Simulation summary

crystal, symmetry, system, theory, remark, result, measured
Ga2CS, No. 160, "Sb(S) defect, 1 in 7", PBE+D3(BJ), -, computed largest spacing between adjacent energy levels near the Fermi level 1.119 eV; computed E_gap (HOMO-LUMO) 0.000 eV, -
BiSb3SeTe5, -, "V(Te) (q = 0) defect (site 2 of 5) in a sheet, 20-atom cell", DFT-PBEsol, -, computed largest spacing between adjacent energy levels near the Fermi level 0.310 eV; computed E_gap (HOMO-LUMO) 0.310 eV, -
cubic perovskite potassium magnesium fluoride, -, "V(F) (q = 0) defect, 40-atom cell", DFT-PBE, -, computed largest spacing between adjacent energy levels near the Fermi level 5.183 eV; computed E_gap (HOMO-LUMO) 1.022 eV, -
NaLaOSe, No. 160, -, r²SCANh, -, computed largest spacing between adjacent energy levels near the Fermi level 3.164 eV; computed E_gap (HOMO-LUMO) 3.164 eV, -
B4 magnesium oxide, -, "H(i) (q = 0) defect, 36-atom cell", DFT (LDA), -, computed largest spacing between adjacent energy levels near the Fermi level 3.235 eV; computed E_gap (HOMO-LUMO) 0.000 eV, undoped MgO (Fm-3m): band gap 7.8 eV (direct)
ordered Mg0.5Cd0.25Hg0.25Te, No. 6, -, DFT (LDA), -, computed largest spacing between adjacent energy levels near the Fermi level 0.795 eV; computed E_gap (HOMO-LUMO) 0.795 eV, -
InGaS3, No. 161, -, hybrid DFT (HSE06), -, computed largest spacing between adjacent energy levels near the Fermi level 1.360 eV; computed E_gap (HOMO-LUMO) 1.360 eV, InGaS3 (P61): band gap 2.73 eV (imaging spectroscopic ellipsometry)
2H-aluminum nitride, -, "C(N) defect, 1 in 18", HSE06@PBE, -, computed largest spacing between adjacent energy levels near the Fermi level 3.534 eV; computed E_gap (HOMO-LUMO) 1.296 eV; net spin magnetic moment per cell 1 μB; largest on-site spin moment 0.175 μB, "undoped AlN (wurtzite, P63mc): band gap 5.9 eV (300 K)"
ordered MoS0.75Te1.25, No. 8, "As(S) defect (site 3 of 3), 8.33% As", r²SCAN+rVV10, doubtful, computed largest spacing between adjacent energy levels near the Fermi level 0.663 eV, -
scheelite hafnium germanate, -, "O(i) (q = 0) defect, 24-atom cell", HSE06@PBE, -, computed largest spacing between adjacent energy levels near the Fermi level 6.171 eV; computed E_gap (HOMO-LUMO) 6.171 eV, -
fluorite calcium fluoride, -, "O(i) (q = 0) defect, 24-atom cell", r²SCAN+D3(BJ)-ATM, -, computed largest spacing between adjacent energy levels near the Fermi level 4.291 eV; computed E_gap (HOMO-LUMO) 4.291 eV, "undoped CaF2 (fluorite, Fm-3m): band gap 12.0 eV"
Cd3SSe2, No. 8, "V(Cd) (q = 0) defect (site 4 of 6), 36-atom cell", PBE0, -, computed largest spacing between adjacent energy levels near the Fermi level 1.311 eV; largest on-site spin moment 0.298 μB, -